First-principles data

BaRuN3 (space group Cmcm) | PBEsol | mean atomic volume 15.6 Å³/atom
Sr2ScTaO6 (space group P4/mmm) | SevenNet-0+D3(BJ) (machine-learned potential) | mean atomic volume 13.4 Å³/atom
Pt2Cu3Au3 (space group P2/m), P2/m order with 67% unlike pairs | EAM (force field) | mean atomic volume 14.4 Å³/atom
Pb3Cd3SSe5 (space group P3m1) | PBEsol | mean atomic volume 32.1 Å³/atom
tetragonal ordered In2.5Ga0.5Te4 (space group I-4) | MACE-MPA-0 (machine-learned potential) | mean atomic volume 33.6 Å³/atom
rhombohedral KSmO2 (potassium samarium oxide) (space group R-3m), +0.75% uniaxial deformation along [11-20] | PBEsol | mean atomic volume 16.6 Å³/atom
6H-zinc sulfide (space group P6_3mc), -3% uniaxial deformation along [11-20] | HSE06 (remark: doubtful: the cell may not be fully relaxed) | mean atomic volume 19.7 Å³/atom [observed: unstrained ZnS (8-layer polytype, P63mc): volume = 19.71 Å³/atom (diffraction)]
hexagonal Y3IrAl3SnGe (space group P-6) | MACE-MPA-0 (machine-learned potential) | mean atomic volume 21.0 Å³/atom
monoclinic CaTiAs2O8 (space group C2/m) | PBEsol | mean atomic volume 13.2 Å³/atom
trigonal Cd5HgS5Te (space group P3m1), at 2 GPa | SevenNet-0+D3(BJ) (machine-learned potential) | mean atomic volume 25.9 Å³/atom
monoclinic Ti6C5S (space group C2/m) | SevenNet-0 (machine-learned potential) | mean atomic volume 10.9 Å³/atom
tetragonal Ga2Se2Te (space group I4_1md), biaxial ε_∥ = -0.75%, (001) plane | HSE06 | mean atomic volume 29.1 Å³/atom [observed: unstrained Ga2Se2Te (I41md): volume = 28.26 Å³/atom (diffraction)]
In2BAl2N5 (space group I-4m2) | PET-OMAD-S (machine-learned potential) | mean atomic volume 11.2 Å³/atom
tetragonal LaGd2SnO (lanthanum gadolinium tin oxide) (space group P4/mmm) | SevenNet-0 (machine-learned potential) (remark: not the ground state) | mean atomic volume 24.0 Å³/atom
hexagonal Hf5Ge3 (hafnium germanide) (space group P6_3/mcm), biaxial ε_∥ = -0.5%, (0001) plane | PBEsol | mean atomic volume 18.4 Å³/atom
triclinic C10H4N2S2 (space group P-1) | LDA | mean atomic volume 11.0 Å³/atom [observed: volume = 12.78 Å³/atom (173 K, diffraction)]
Ni2Cu (space group P-3m1), -0.75% biaxial strain in the (0001) plane | revTPSS (remark: doubtful: the cell isn't fully relaxed) | mean atomic volume 10.5 Å³/atom
CdAlPS (space group R3m) | PBEsol | mean atomic volume 22.2 Å³/atom
Zr2PdS6 (space group P-1) | SevenNet-0+D3(BJ) (machine-learned potential) (remark: doubtful: it relaxed to a cell whose proportions differ from the given one's by over 8%) | mean atomic volume 18.9 Å³/atom
hexagonal TlGaSeTe (space group P-6m2) | r²SCAN+D3(BJ) | mean atomic volume 30.3 Å³/atom
trigonal KAgRuCl6 (potassium silver ruthenium chloride) (space group P312) | PBEsol | mean atomic volume 27.5 Å³/atom
V3Co4Ge2Si2 (space group Immm) | HISS | mean atomic volume 11.9 Å³/atom
hexagonal MgMoN2 (magnesium molybdenum nitride) (space group P-6m2) | PBEsol | mean atomic volume 9.9 Å³/atom [observed: MgMoN2 (P63/mmc): volume = 9.68 Å³/atom (298 K, diffraction)]
orthorhombic Pt5Cu3 intermetallic (space group Cmmm) | r²SCAN+rVV10 | mean atomic volume 13.8 Å³/atom
Ga2SbB2As5 (space group Imm2) | MACE-MPA-0 (machine-learned potential) | mean atomic volume 20.4 Å³/atom
MgPb3S4 (space group C2/m), +2% biaxial strain in the (001) plane | r2SCAN | mean atomic volume 25.1 Å³/atom
MgZnTe2 (space group Pmn21), +2% uniaxial strain along [100] | r2SCAN | mean atomic volume 31.3 Å³/atom
trigonal Sc6O (scandium oxide) (space group P-31m), biaxial ε_∥ = -2.4%, (0001) plane | PBEsol | mean atomic volume 19.5 Å³/atom
orthorhombic MoRh5 intermetallic (space group Cmmm) | HSE06 | mean atomic volume 13.7 Å³/atom
orthorhombic carbon disulfide (CS2) (space group Pnma), at 1.5 GPa | MACE-MPA-0+D3(BJ) (machine-learned potential) (remark: doubtful: it relaxed to a cell whose proportions differ from the given one's by over 8%) | mean atomic volume 22.7 Å³/atom
triclinic C18H10S4 (space group P-1), at 2 GPa | PET-OMAD-S+D3(BJ) (machine-learned potential) | mean atomic volume 10.1 Å³/atom
Li2HgGeS2Se2 (space group Fmm2), -1% biaxial strain in the (001) plane | CHGNet 0.3.0 (machine-learned potential) | mean atomic volume 24.1 Å³/atom